Formula	Space group	Case	Functional	Mean atomic volume [Å^3/atom]	experiment
ZnNi7B16O32	C2	-	r2SCAN+U	7.7	-
Ba8Zn7SnAs8F8	I-4m2	-	r2SCANh	22.0	-
α-Zr	P63/mmc	no spin	r2SCAN+rVV10	23.3	Zr (P63/mmc): volume = 23.28 Å³/atom (diffraction)
BeCdSn2As4 (beryllium cadmium tin arsenide)	I-42m	-	DFT-r2SCAN	25.0	-
CaAgF4 (calcium silver fluoride)	I4/mcm	-	DFT-r2SCAN	13.7	-
BaGa2SiS6	P1	-	HSE06+D3	21.9	-
ordered Hf0.25Zr0.75N	Cmmm	-	DFT-r2SCAN	11.9	-
Nb4Ga2C	F-43m	-	DFT-r2SCAN	15.2	-
KBa2Nb3O9 (potassium barium niobium oxide)	P-3m1	-	DFT-r2SCAN	13.4	-
CrGe2O6	P42/mnm	-	r2SCAN+U	9.4	-
CsCuZrS3 (cesium copper zirconium sulfide)	Cmcm	-	r2SCAN+rVV10	23.6	-
Er2CuSb4 (erbium copper antimonide)	P-4m2	-	DFT-r2SCAN	24.7	-